When HfLuN2Cl (P3m1, trigonal) is calculated with r²SCAN+rVV10, the E_form is -2.14 eV atom⁻¹.

When NiCs2GeBr6 (P-6m2, hexagonal) is calculated with r2SCAN, the V/N is 33.4 Å3/atom.

We ran HSE06 on HfK4Se4 (I-42m, tetragonal) and found that its magnetic moment per atom is 0.00 μB per atom.

When Li2Cs2SiO4 (P-1, triclinic) is calculated with r2SCAN, the E_form is -2.37 eV atom⁻¹.

We ran HSEsol on CsKPdAs2 (Cmcm) and found that its E_form is -0.65 eV atom⁻¹.

When CoVB2 (Amm2, orthorhombic) is calculated with r2SCAN, the shear modulus G is 181 GPa and the Young's modulus is 440 GPa.

When MgK4Te3O12 (P1, triclinic) is calculated with HSE06, the calculated band gap is 3.08 eV.

When U2O3Cl4 (C2/m, monoclinic) is calculated with r²SCAN+rVV10 (remark: the magnetic order is undecided), the maximum atomic magnetic moment μ_max is 0.87 μ_B, the saturation magnetization is 0.13 T and the energy change from FM to the most stable non-FM ordering is 0.0 meV per magnetic atom.

We ran r²SCAN+U on MnBaF6 (R-3m, rhombohedral) and found that its crystal density is 4.61 g/cm³. Experiment gives it a density of 4.58 g/cm³ (BaGeF6 type, X-ray density).

When CrMnCa2O6 (P21/c, monoclinic) is calculated with r²SCAN+U, the maximum atomic magnetic moment μ_max is 2.48 μ_B, the saturation magnetization is 0.11 T and the energy change from FM to the most stable non-FM ordering is -28.9 meV per magnetic atom.

When EuThF6 (P-6m2) is calculated with r2SCAN, the crystal density is 7.53 g/cm³, the E_hull (compound itself excluded from the hull) is 27 meV atom⁻¹, the cohesive energy E_c is 5.95 eV atom⁻¹ and the DOS(E_F) is 1.04 per eV per atom.

We ran r2SCAN on Cu3Ni3Mn4Si2 (C2/m, monoclinic) and found that its crystal density is 7.21 g/cm³, its E_hull (compound itself excluded from the hull) is 6 meV atom⁻¹, its cohesive energy E_c is 4.32 eV atom⁻¹ and its DOS(E_F) is 0.37 per eV per atom.

When perovskite lutetium chromite is calculated with r²SCAN+U, the largest altermagnetic band splitting is 0.12 eV, the average altermagnetic spin splitting is 0.022 eV and the energy of the lowest non-altermagnetic order relative to the lowest altermagnetic order is 1.2 meV per magnetic atom.

We ran r2SCAN on bcc chromium and found that its crystal density is 6.65 g/cm³, its cohesive energy E_c is 3.49 eV atom⁻¹ and its DOS(E_F) is 0.103 per eV per atom. In the lab, it shows a density of 7.18 g/cm³ (293 K) and a cohesive energy of 95 kcal/mol (298 K).

When PdBrCl (P-1) is calculated with r2SCAN, the crystal density is 4.49 g/cm³, the E_hull (compound itself excluded from the hull) is 30 meV atom⁻¹ and the cohesive energy E_c is 2.76 eV atom⁻¹.

We ran r2SCAN on WNb2Ba4O12 (R3m, rhombohedral) and found that its magnetic moment per atom is 0.00 μB per atom.

When CoAgF5 (C2/c, monoclinic) is calculated with PBE+U, the magnetic moment per atom is 0.00 μB per atom.

We ran r2SCAN on RuCsO2 (I-42d, tetragonal) and found that its E_form is -1.00 eV atom⁻¹.

When ReAgBa2O6 (Fm-3m, cubic) is calculated with r2SCAN, the crystal density is 7.34 g/cm³, the E_hull (compound itself excluded from the hull) is 20 meV atom⁻¹ and the cohesive energy E_c is 5.34 eV atom⁻¹.

When CoNiLiF6 (P42nm, tetragonal) is calculated with r²SCAN+U fit to orders, the spin-wave bandwidth (total-energy mapping method) is 41 meV, the Curie–Weiss temperature Θ_CW from exchange parameters fitted to magnetic orderings is -108 K, the spin-wave velocity (total-energy mapping) is 5.5 km s⁻¹ and the molecular-field Néel point (fit to ordered spin states) is 158 K.

We ran r²SCAN+U on Ni2TeO6 (P312, trigonal) (remark: the magnetic order is undecided) and found that its maximum atomic magnetic moment μ_max is 1.72 μ_B, its saturation magnetization is 0.25 T and its energy change from FM to the most stable non-FM ordering is 0.0 meV per magnetic atom.

We ran PBE on Hf2N2S (P-3m1, trigonal) and found that its B_0 is 165 GPa.

When orthorhombic lanthanum tantalate is calculated with r2SCAN, the V/N is 13.7 Å3/atom. As measured, it has a volume of 13.63 Å³/atom (diffraction).

We ran HSE06 on BaK4P2 (R-3m, rhombohedral) and found that its calculated band gap is 1.51 eV.